Calculated properties

formula & symmetry & system & measured & method & result \\
\hline
Sn₃Rh₇ & C2/m & under an applied pressure of 9 GPa & - & r²SCAN & DOS within ~0.2 eV of E_F 0.549 states/eV per atom \\
cadmium(II) telluride (CdTe) & R3m & - & CdTe (F-43m): bulk modulus 43.7 GPa & GGA-PBEsol & B_0 41 GPa \\
AlCsSe₂ & Immm & under an applied pressure of 8 GPa & - & r²SCAN & V/N 26 Å3/atom \\
4H-stannic sulfide & - & under an applied pressure of 8 GPa & - & LDA & V/N 19 Å3/atom \\
ZrLaNO₂ & I2₁2₁2₁ & - & - & rev-vdW-DF2 & electron effective mass m* 0.60 m₀ \\
iron monostannide (FeSn) & P6/mmm & keeping the FeGe lattice & - & MS2 & total magnetic moment per atom 0.6 μB/atom \\
Ge₂SnO₄ & C2/m & - & - & r²SCAN & V/N 14 Å3/atom \\
EuCuSF & P4/nmm & +1% uniaxial strain along [001] & unstrained EuCuSF (P4/nmm): volume 16.85 Å³/atom (diffraction) & GGA-PBEsol & V/N 16 Å3/atom \\